- orthorhombic barium metatitanate, uniaxial [100] strain of +4.5%: rigid-ion Morse (force field) (remark: doubtful) volume 13.0 Å3/atom; vs lab value: unstrained BaTiO3 (Amm2): volume = 12.85 Å³/atom (diffraction)
- K2NiF4-type calcium orthosilicate (I4/mmm, tetragonal): rigid-ion Morse (force field) total energy with respect to the Pnma structure 61.39 meV atom⁻¹
- MgB2H8, sheet: r²SCAN calculated E<sub>gap</sub> 6.18 eV
- 4H-carborundum (P6<sub>3</sub>mc, hexagonal), ε<sub>biax</sub> = -0.75% in the (0001) plane: GGA-PBE strain component in the direction normal to (0001) 0.144 %
- wurtzite cadmium(II) selenide, at a pressure of 2 GPa: GGA-PBE average electron effective mass 0.06 m₀; vs lab value: CdSe (P63mc) at ambient pressure: electron mass = 0.13 m_e (mean value)
- Nb1 O10 Ta3 (Pm, monoclinic), ε<sub>biax</sub> = +1.5% in the (100) plane: GGA-PBE calculated E<sub>gap</sub> 1.52 eV
- LiMo3Se6 (P-3m1), on the lattice of LiTi3Se6: PBE+D3(BJ) D(E) averaged from about 0.2 eV below to about 0.2 eV above E<sub>F</sub> 0.715 states/eV per atom
- C1 Nb2 Si1 (R-3m, rhombohedral): PET-OMat-S (machine-learned potential) volume 14.4 Å3/atom
- Ca1 Cd1 Zn1 (Ima2, orthorhombic), ε<sub>biax</sub> = +1.5% in the (001) plane: GGA-PBE unit-cell edge length a 4.856 Å, unit cell dimension b 8.136 Å, cell length c 7.458 Å, calculated density 4.912 g/cm³, mean nearest-neighbour distance 2.894 Å, shortest center-to-vertex distance in the Cd coordination polyhedron 2.793 Å
- Cd2 S3 Se1 Zn2 (P3m1, trigonal): PBE+D3 harmonic average of the effective mass of holes over crystal directions 0.375 m₀
- Ge1 O8 Si2 Sn1 (Imm2, orthorhombic), ε<sub>biax</sub> = +1% in the (010) plane: HSE calculated direct band gap 4.271 eV
- Al1 Ga1 In2 Sb4 (Cm, monoclinic): PET-MAD-S 1.6+D3(BJ) (machine-learned potential) Voigt–Reuss–Hill shear modulus 23.70 GPa, Young's modulus (Voigt–Reuss–Hill average) 60.88 GPa, Poisson's ratio from the Hill-averaged bulk and shear moduli 0.285, theoretical Vickers hardness (H<sub>v</sub>, empirical model) 3.578 GPa, aggregate compressional wave velocity V<sub>P</sub> 3.828 km/s, aggregate shear-wave velocity V<sub>S</sub> 2.100 km/s
- Ga1 In1 O3 (R3c, rhombohedral), +3% (0001) biaxial strain, out-of-plane dimension fixed: WC calculated direct band gap 1.054 eV; vs lab value: unstrained Ga1 In1 O3 (β-Ga2O3 type, C2/m): band gap = 3.3 eV (approximate)
- Ag2 O2 Pd1 (Immm, orthorhombic), at a pressure of 8 GPa: GGA-PBE unit-cell edge length a 2.964 Å, unit cell dimension b 4.533 Å, cell length c 9.775 Å, calculated density 8.955 g/cm³, mean nearest-neighbour distance 2.134 Å, shortest center-to-vertex distance in the Pd coordination polyhedron 2.046 Å; vs lab value: Ag2 O2 Pd1 (Immm): a = 3.008, b = 4.555, c = 9.898 Å (diffraction, on the paper's own axes)
- wurtzite aluminium nitride, -1.5% (0001) biaxial strain, out-of-plane dimension fixed: MEAM (force field) minimum optical phonon frequency ω<sub>min</sub> at the Γ point (imaginary modes negative) 185.3 cm⁻¹
- hafnium zirconate (P2<sub>1</sub>/c, monoclinic): HSE06@PBE calculated E<sub>gap</sub> 5.61 eV
- rock-salt YAs (Fm-3m), -1.5% uniaxial strain along [001]: GGA-PBE minimum optical phonon frequency ω<sub>min</sub> at the Γ point (imaginary modes negative) 174.1 cm⁻¹
- Bi1 Fe1 La2 O6 (R-3, rhombohedral): rSCAN calculated E<sub>gap</sub> 0.71 eV
- O5 Sn1 W1 (I4mm, tetragonal): PET-OMat-S (machine-learned potential) volume 19.3 Å3/atom
- platinum disulphide (P-3m1, trigonal): r2SCAN+rVV10 (remark: doubtful: it includes the strain energy of another functional's geometry) formation energy from the elements -0.50 eV atom⁻¹; vs lab value: formation enthalpy = -108.8 kJ/mol
- sodium lanthanum disulfide (R-3m, rhombohedral), at a pressure of 4.5 GPa: GW (G0W0@PBE) calculated E<sub>gap</sub> 3.21 eV
- Ir1 Pt1 (R-3m, rhombohedral): r²SCAN D(E) averaged from about 0.2 eV below to about 0.2 eV above E<sub>F</sub> 1.226 states/eV per atom, mean Fermi velocity ⟨v<sub>F</sub>⟩ 5.188 10⁵ m/s
- Co2 Ni1 Si6 (P-3m1, trigonal), at a pressure of 2 GPa: optB88-vdW D(E) averaged from about 0.2 eV below to about 0.2 eV above E<sub>F</sub> 0.231 states/eV per atom
- Hf2CoPt3Si4 (P-4m2), +4.5% biaxial strain in the (001) plane: GGA-PBE D(E) averaged from about 0.2 eV below to about 0.2 eV above E<sub>F</sub> 0.525 states/eV per atom, spin polarisation in the vicinity of the Fermi level -8.67 %, largest local magnetic moment (spin contribution) 0.943 μB, energy difference ΔE with respect to the unstrained lattice 26.38 meV atom⁻¹, average in-plane normal stress (+ tensile, − compressive) 5.904 GPa